DFT results

According to HSE06, orthorhombic As3 I2 Na1 O4 (#38) (at 2 GPa) has a lattice constant a of 5.141 Å, a lattice constant b of 5.177 Å, a lattice constant c of 12.74 Å, a density of 5.538 g/cm³, a mean distance to the nearest neighbour of 2.247 Å and a shortest distance from O to its first shell of neighbours of 1.930 Å.
At the r2SCAN level, TaGe (Fm-3m) shows an elastic constant C44 of 38.43 GPa, a Poisson's ratio (Hill average) of 0.304, a longitudinal speed of sound in a polycrystal of 4.712 km/s, a transverse speed of sound in a polycrystal of 2.499 km/s and an elastic Debye temperature of 318.1 K.
At the PBEsol level, orthorhombic Ti1 V4 (#69) shows a volume of 13.6 Å³ per atom.
According to r²SCAN+D3(BJ), triclinic C8H9NSe (#2) (at 0.5 GPa) has a longest distance from C to its first shell of neighbours of 1.497 Å and a change in volume of -4.690 %.
According to MACE-MPA-0 (machine-learned potential), tetragonal In1 Pt2 Sb1 Ti2 (#122) has a bulk modulus of 125 GPa.
According to PET-OMAD-S+D3(BJ) (machine-learned potential), Ga7AlAs2Sb6 (Pm) has a shear modulus (Hill average) of 28.85 GPa, a Young's modulus (Hill average) of 73.98 GPa, a Poisson's ratio (Hill average) of 0.282, a Vickers hardness (empirical estimate) of 4.357 GPa, a longitudinal speed of sound in a polycrystal of 4.141 km/s and a transverse speed of sound in a polycrystal of 2.282 km/s.
According to PET-OMat-S (machine-learned potential), monoclinic Co4 Ir1 (#12) (-0.8% uniaxial strain along [100]) has an energy relative to the unstrained cell of 0.695 meV/atom and a uniaxial stress, positive in tension of -2.387 GPa.
According to HSEsol, rhombohedral Ag1 S2 Y1 (#160) has a mean electron mass of 0.58 electron masses.
According to PBEsol, trigonal Cu1 O2 Zn1 (#156) (-2% uniaxial strain along [1-100]) has a volume of 11.4 Å³ per atom.
At the WC level, SbAlPAs (Cm) shows a density of states within about 0.4 eV of the Fermi level of 0.185 states/eV per atom.
According to HSE06, orthorhombic Ca1 Ga1 Ir1 Sn1 (#36) has a density of states within about 0.2 eV of the Fermi level of 0.369 states/eV per atom.
At the PBEsol level, UCu2Si2 (P4/nmm) (+3% biaxial strain in the (100) plane) shows a density of states within about 0.2 eV of the Fermi level of 1.593 states/eV per atom, a spin polarisation near the Fermi level of 79.94 %, a largest spin moment on one atom of 1.952 μB, an energy relative to the unstrained cell of 16.29 meV/atom and a mean in-plane stress, positive in tension of 5.410 GPa. In experiments on unstrained UCu2Si2 (I4/mmm), the ordered moment is 2 μB (for U, neutron powder diffraction).